Computed values

We ran GLLB-SC on dehydroxylated pyrophyllite (Al2Si4O11) (ε_biax = +2.25% in the (001) plane) and found that its calculated smallest direct gap is 8.231 eV.
We ran r²SCAN on monoclinic Ag3As11 in Cm and found that its energy of formation is 0.01 eV/atom.
We ran HSEsol+SOC on hexagonal hafnium diboride and found that its density of states within about 0.4 eV of the Fermi level is 0.083 states/eV per atom.
We ran SevenNet-l3i5 (machine-learned potential) on zinc-blende Si0.5Ge0.5 (+1.5% uniaxial strain parallel to [110]) and found that its energy relative to the unstrained cell is 1.602 meV/atom and its uniaxial stress, positive in tension is 1.560 GPa.
When SrNiTeO6 in P312 (+1.2% biaxial strain in the (0001) plane) is calculated with GGA-PBEsol, the volume is 13.3 Å³/atom.
When KF in Fm-3m (+0.8% biaxial strain in the (111) plane) is calculated with GGA-PBEsol, the volume is 18.9 Å³/atom. Experimentally, unstrained KF (Fm-3m) has a volume of 19.11 Å³/atom (diffraction).
When Heusler Co2FeSi (-2.4% uniaxial strain parallel to [001]) is calculated with LAK, the calculated band gap is 0.00 eV.
We ran HSE on tetragonal BaCuSn3 in I4mm (remark: doubtful: it includes the strain energy of another functional's geometry) and found that its energy of formation is -0.42 eV/atom.
We ran r²SCAN on LiGeNO in Pmmn (remark: doubtful) and found that its hole mass (harmonic mean over directions) is 0.756 m_e.
We ran DFT-LDA on trigonal Na2TeI6 in P-31m (remark: without LO-TO splitting) and found that its top optical phonon is 184 cm-1.
We ran HSE on hexagonal magnesium boronitride (ε_biax = -2% in the (0001) plane) and found that its strain normal to the (0001) plane is 0.958 %.
When hexagonal MgHfZn4 in P6/mmm is calculated with DFT-LDA, the density of states within about 0.2 eV of the Fermi level is 0.289 states/eV per atom.
When cubic CaAg5 in F-43m is calculated with HSE, the energy of formation is -0.15 eV/atom.
We ran PBEsol+DMFT on WVS2Se2 in P-6m2 and found that its largest lasting moment of a d shell in the paramagnet is 0.536 μB, its largest instantaneous moment of a d shell is 1.859 μB and its mass enhancement of the quasiparticles is 1.522.
When orthorhombic Sb2Se3 in Pnma (-2% uniaxial strain along [001]) is calculated with r²SCAN+D3(BJ), the lowest optical phonon at the zone centre (negative if imaginary) is 16.50 cm⁻¹.
We ran HSE on La2Al2SeS3 in Pm (remark: doubtful: the cell and its end members may not have kept one structure) and found that its energy of mixing from LaAlSe2 and LaAlS2 in the Pmn21 structure is 8.881 meV/atom.